Compound & Space group & Functional & Atomic volume [Å^3/atom] & observed \\
\hline
CrNb$_{14}$O$_{15}$ & Pmmm, No. 47 & r2SCAN & 12 & - \\
KDyS2 & R-3m & HSE06 & 26 & volume 25.68 Å³/atom (294 K, diffraction) \\
LiLuO$_2$ & I4$_1$/amd, No. 141 & r2SCAN & 12 & - \\
Ba$_3$ZnGa & Cmcm, No. 63 & r2SCAN+rVV10 & 39 & - \\
GaCrS$_3$ & P31c, No. 159 & r2SCAN+rVV10 & 20 & - \\
La$_2$Ac$_2$AlN$_3$ & I4mm, No. 107 & r2SCAN & 22 & - \\
TlCa$_4$GdTh$_3$Br$_{23}$ & Pm, No. 6 & r2SCAN+rVV10 & 29 & - \\
Na4Ni5Nb2O12 & P2 & r2SCAN+U & 11 & - \\
Co$_8$Ga$_7$Ge$_5$ & P1, No. 1 & r2SCAN & 13 & - \\
AgHfF$_6$ & C2/m, No. 12 & r2SCAN+rVV10 & 17 & - \\
Pb2Lu17Ta5O42 & C2 & HSEsol & 13 & - \\
RbCa$_{23}$BiZr$_3$O$_{32}$ & Fmm2, No. 42 & r2SCAN0 & 15 & - \\
mercury indium sulfide (HgIn$_2$S$_4$) & Fd$\bar{3}$m, No. 227 & r2SCAN+rVV10 & 23 & volume 22.57 Å³/atom (diffraction) \\
Ba$_5$Bi$_2$Te$_2$ & P2$_1$/c, No. 14 & r2SCAN+rVV10 & 43 & - \\
Na3TlCl4 & Pm-3m & r2SCAN+rVV10 & 26 & - \\
CdGe2O5 & C2/c & r2SCAN & 11 & - \\